Within DFT-PBEsol, a (110) slab of AlPtMnTi (F-43m) (8.5 Å film) is found to have a largest on-site spin moment of 3.361 μB. A (110) slab of MnCuSrSe3 (Cmcm) (7.5 Å film) was studied in hybrid DFT (HSE06), where its largest on-site spin moment equals 4.333 μB. Within DFT-PBEsol, NiSO4 (nickel sulphate) (Cmcm) (remark: not the ground state) is found to have a largest on-site spin moment of 1.626 μB. Experimentally, it has an ordered moment of 2.1 μB (CrVO4 type, for Ni, neutron diffraction). Within DFT (r2SCAN), pyrochlore gadolinium stannate is found to have a largest on-site spin moment of 6.918 μB. As measured, it has an ordered moment of 6 μB (pyrochlore, for Gd, 0.1 K, powder neutron diffraction). Cl substituting for O in Cs3MoO3F3 (R3) (1 in 9) was studied in DFT (r2SCAN) (remark: doubtful: differences from other cells or methods may come from unequal k-meshes, smearings or other settings), where its largest on-site spin moment equals 0.501 μB. An isolated sheet of NiS6F2 (C2/m) (1 layer) was studied in rVV10 (remark: not the ground state), where its largest on-site spin moment equals 1.533 μB. BiMg15Te16 (I-43m) was studied in WC, where its largest on-site spin moment equals 0.499 μB. A substitutional Mg impurity at the Ni site (site 2 of 2) in Ni4BaO8 (R-3m) (1 in 8) was studied in GAM (remark: doubtful: the cells may differ in a second way, such as a distortion that only some of them made, so their differences needn't come from the stated change), where its largest on-site spin moment equals 0.708 μB. Zn15AlS10Te6 (P1) was studied in AM05 (remark: doubtful), where its largest on-site spin moment equals 0.018 μB. Within DFT (r2SCAN), a substitutional Cd impurity at the Ni site in NiInO3 (R3c) (1 in 8) is found to have a largest on-site spin moment of 1.410 μB. Within hybrid DFT (HSE06), a (001) slab of NiIrO4 (P2/c) (10.0 Å film) is found to have a largest on-site spin moment of 1.601 μB. Within DFT (r2SCAN), the (010) surface of Sc3CoCu2 (Cmmm) (13.4 Å film) (remark: doubtful) is found to have a largest on-site spin moment of 1.083 μB.